[DFT-PBEsol] Al2O3 (space group R-3), -4.5% biaxial strain in the (0001) plane: volume = 8.5 Å³/atom; vs lab value: unstrained Al2O3 (R-3c): volume 8.47 Å³/atom (diffraction)
[DFT-r2SCAN] SrCaHfZrO6 (space group F-43m): lattice parameter along the a axis = 8.221 Å, density ρ = 5.899 g cm⁻³, ⟨dNN⟩ = 2.219 Å
[r2SCAN+D3(BJ)] In8Se5S3 (space group Cm): directional harmonic mean hole mass ⟨1/mh*⟩⁻¹ = 0.283 m₀
[PW91] chalcopyrite magnesium silicon arsenide (space group I-42d): bulk modulus B0 = 59 GPa
[rev-vdW-DF2] Ni2OSBr2 (space group Pmm2), at 1.5 GPa: magnetization M = 0.07 μB/atom
[DFT-PBEsol] Ti5Al2C3 (space group R-3m), biaxially strained by +1% in the (0001) plane: density of states within about 0.2 eV of the Fermi energy = 0.300 states/eV per atom
[DFT-PBE] SrAl2Si2 (space group P-3m1), -1.5% biaxial strain in the (0001) plane: density of states within about 0.2 eV of the Fermi energy = 0.126 states/eV per atom, energy difference ΔE with respect to the unstrained lattice = 4.832 meV atom⁻¹, average in-plane stress (tensile positive) = -2.344 GPa
[DFT-PBE] ScInO3 (space group Cm): average distance from the In site to its first coordination shell = 2.185 Å